Calculated properties

| Formula | Symmetry | System | Method | Remark | Result | expt. |
|---|---|---|---|---|---|---|
| hafnium niobium oxide Hf$_3$NbO$_8$ | P-4m2 | -2% biaxial strain in the (001) plane | r²SCAN | doubtful: the average over energy may be far from the value at the Fermi level itself, and can even change the other way | near-Fermi-level density of states (DOS, window half-width ≈ 0.4 eV) 0.267 states/eV per atom | - |
| zinc-blende ZnS | F-43m | - | PET-MAD-S 1.6 (machine-learned potential) | - | compression modulus 75 GPa | bulk modulus = 77.6 GPa (zincblende) |
| scandium indium aluminum nitride ScInAlN$_3$ | Cm | -3.6% biaxial strain in the (001) plane | PBEsol | - | longest N–neighbour distance in the first coordination sphere 2.943 Å; strain component in the direction normal to (001) 9.035 % | - |
| Zn$_4$TeSe$_3$ | P-43m | - | PET-OMat-S (machine-learned potential) | without LO-TO splitting | highest-frequency Γ mode without LO–TO splitting 191 cm-1 | - |
| cobalt nickel silicide CoNi$_3$Si$_4$ | Pm | - | PBE | - | near-Fermi-level density of states (DOS, window half-width ≈ 0.2 eV) 0.294 states/eV per atom | - |
| cadmium cobalt oxide CdCo$_2$O$_3$ | P3m1 | - | PBE | not the ground state | magnetic moment 0.99 Bohr magnetons per atom | - |
| alpha-Al$_2$O$_3$ | - | -3.6% biaxial strain in the (0001) plane, other dimensions held | PBE | - | hole effective mass m$_h$* harmonically averaged over directions 1.226 m_e; E(ε) − E(0) 47.08 meV/atom; ⟨σ$_∥$⟩ (tension positive) -25.26 GPa | - |
| MoSSe | - | two-dimensional crystal, -1% biaxial strain in its plane | PBEsol | without LO-TO splitting | highest-frequency Γ mode without LO–TO splitting 432 cm-1 | - |
| hafnium zirconium oxide Hf$_3$ZrO$_8$ | Pmm2 | -1.6% biaxial strain in the (100) plane | PBEsol | - | E(ε) − E(0) 6.106 meV/atom; ⟨σ$_∥$⟩ (tension positive) -5.493 GPa | - |
| perovskite VSrO$_3$ | - | +1.2% biaxial strain in the (110) plane | PBEsol | - | near-Fermi-level density of states (DOS, window half-width ≈ 0.2 eV) 0.320 states/eV per atom; largest on-site spin moment 0.000 μB; E(ε) − E(0) 3.646 meV/atom; ⟨σ$_∥$⟩ (tension positive) 4.590 GPa | - |
| Ir-Pt-Cu-Al compound IrPt$_2$CuAl$_2$ | P-4m2 | - | PBEsol | - | average volume per atom 16.6 A^3/atom | - |
| M'-YTaO4 | P2/c | +2% biaxial strain in the (010) plane, other dimensions held | HSE06@PBE | - | calculated energy band gap 5.96 eV | YTaO4 (P2/c): optical gap = 5.1 eV (at an unstated temperature, from absorption and luminescence, on a powder) |